{"formula": "germanium disulfide (GeS2)", "sg": "#43", "experiment": "a = 11.66, b = 22.34, c = 6.86 Å (diffraction, on the paper's own axes), density 2.94 g/cm³ (orthorhombic, 287 K)", "xc": "DFT (r2SCAN)", "cell parameter along the b axis [angstrom]": 22.71, "D_calc [g/cm³]": 2.705, "average nearest-neighbor distance [angstrom]": 2.226, "mean Ge–neighbor distance (4 nearest neighbors) [angstrom]": 2.228}